Simulation summary

* TiYAl₂O₆ [Imm2]: AM05 maximum atom-resolved spin moment 0.907 μB
* Y3ErNi4Sb4 [P-43m]: SCAN maximum atom-resolved spin moment 3.065 μB
* Ba₂Mg₂FeF₁₀ [C2/m]: PBE+U maximum atom-resolved spin moment 3.780 μB
* BiSbV₂O₈ [Imm2]: PBE+U maximum atom-resolved spin moment 1.170 μB
* Na₂CoSi₂O₆ [Fdd2]: PBE+U maximum atom-resolved spin moment 2.690 μB
* MnAl₂TiO₆ [R3], constrained to the MnNi₂TiO₆ lattice: DFT (PBE) maximum atom-resolved spin moment 4.690 μB
* VTe₂, two-dimensional structure: DFT (PBE) maximum atom-resolved spin moment 0.965 μB
* tetragonal Ba₂CoSi₂O₇, ferromagnetic order: DFT (PBEsol) maximum atom-resolved spin moment 2.542 μB
* GdGa₂AlO₆ [Cm], constrained to the InGa₂AlO₆ lattice: DFT (PBE) maximum atom-resolved spin moment 6.759 μB
* Pr2O3 [P-3m1], +1% uniaxial strain along [0001]: MS2 maximum atom-resolved spin moment 1.886 μB
* WMo2ReS8 [P3m1], +2% biaxial strain in the (0001) plane: optB88-vdW maximum atom-resolved spin moment 0.408 μB
* LaBi₂FeO₆ [R3], pressure: 15 GPa: DFT (PBEsol) maximum atom-resolved spin moment 3.880 μB
* Ti₂CoCu [P4/mmm]: DFT (PBE) (remark: doubtful) maximum atom-resolved spin moment 0.580 μB
* Rb2MnTe2 [Ibam], -1.5% biaxial strain in the (001) plane: DFT (PBE) maximum atom-resolved spin moment 4.683 μB, energy difference ΔE with respect to the unstrained lattice 2.095 meV atom⁻¹, average in-plane normal stress (+ tensile, − compressive) -0.573 GPa
* MnP-type FeAs, ε_biax = -2.4% in the (010) plane: WC maximum atom-resolved spin moment 1.135 μB; vs observed: unstrained FeAs (MnP type, Pnma): ordered moment 0.5 μB (for Fe, double-helical magnetic order)
* WMoBi₂Cl₂ [P-6m2]: HSEsol maximum atom-resolved spin moment 1.584 μB
* Ba₃MnO₄F [C2/c]: PBE+U maximum atom-resolved spin moment 3.730 μB
* NaV₂O₅ [Cmcm]: r2SCAN+rVV10 maximum atom-resolved spin moment 0.582 μB
* O3-type NaCrS2 [R-3m]: DFT (PBE) maximum atom-resolved spin moment 2.759 μB; vs observed: ordered moment 2.48 μB (for Cr, powder neutron diffraction)
* Sr₂CdCr₂O₇ [C2/c]: PBE+U maximum atom-resolved spin moment 1.990 μB
* Cs₂MnS₂ [Ibam], +0.75% uniaxial strain parallel to [001]: WC maximum atom-resolved spin moment 4.287 μB
* PbFe₂SnO₆ [R3]: mBJ maximum atom-resolved spin moment 4.049 μB
* MnSnCl6 [R3]: LDA+U maximum atom-resolved spin moment 4.550 μB
* PbMnI₄ [R-3m]: r2SCAN+rVV10 maximum atom-resolved spin moment 4.581 μB
* LiCrGeO4 [Pnma]: DFT (r2SCAN) maximum atom-resolved spin moment 2.900 μB
* Hf5MnSb2 [I4/mcm]: DFT (PBE) maximum atom-resolved spin moment 1.150 μB
* Cu₂NiSe₃ [P-6m2], pressure: 6 GPa: rVV10 maximum atom-resolved spin moment 0.302 μB
* K₃MoBr₆ [Fm-3m], constrained to the K₃MoCl₆ lattice: DFT (PBEsol) maximum atom-resolved spin moment 2.232 μB
* pyrochlore Lu₂Mn₂O₇: PBE+U maximum atom-resolved spin moment 3.170 μB
* GdZnTl [P6₃/mmc]: DFT (LDA) maximum atom-resolved spin moment 6.981 μB
* Cs3CoF6 [Fm-3m]: WC (remark: not the ground state) maximum atom-resolved spin moment 3.112 μB
* 2H-BaMnO₃ [P6₃/mmc], pressure: 3 GPa: DFT (PBEsol) (remark: not the ground state) maximum atom-resolved spin moment 2.664 μB; vs observed: BaMnO3 (P63/mmc) at ambient pressure: ordered moment 1.31 μB (for Mn, 1.7 K, neutron powder diffraction)